First-principles data

formula & space group & case & functional & cell volume per atom [Å³/atom] & measured \\
\hline
CuAl2-type Ta2Ni & I4/mcm, No. 140 & - & PBEsol & 15.2 & volume 15.55 Å³/atom (diffraction) \\
tetragonal Nb5RuSiGe & P-4m2, No. 115 & SL with (m, n) = (2, 2) & MACE-MPA-0 (machine-learned potential) & 16.3 & - \\
orthorhombic BaCuSi2 & Cmcm, No. 63 & - & HSE06 & 21.3 & - \\
trigonal Na2Cu2BrClI2 & P3m1, No. 156 & SL with (m, n) = (2, 2) & PET-OMat-S (machine-learned potential) & 30.6 & - \\
hexagonal TiTe & P-6m2, No. 187 & - & PET-MAD-S 1.6 (machine-learned potential) & 21.4 & TiTe (P63/mmc): volume 20.34 Å³/atom (diffraction) \\
ScInN2 & P-4m2 & 1 + 1 superlattice & r2SCAN & 15.1 & - \\
tetragonal Si & P4_32_12, No. 96 & - & PBEsol & 17.9 & Si (Fd-3m): volume 20.02 Å³/atom (diffraction) \\
hexagonal ZrPd2Ga & P6_3/mmc, No. 194 & - & PBEsol & 16.7 & - \\
orthorhombic HgGeBiSb & I2_12_12_1, No. 24 & SL with (m, n) = (1, 1) & PBEsol & 32.7 & - \\
Ti4Sn2CP & P-3m1 & 1 + 1 superlattice & r2SCAN & 16.4 & - \\
rhombohedral Hf3Te2Se & R32, No. 155 & - & r2SCAN & 22.0 & - \\
tetragonal Rh8CuNi & P4/mmm, No. 123 & SL with (m, n) = (1, 1) & PBEsol & 13.0 & - \\